C24H16N2 (Cm): calculated and measured properties

Volume
- measured: 9.63 Å³/atom (120 K, diffraction)
- calculated, r2SCAN+rVV10: 9.24 Å³/atom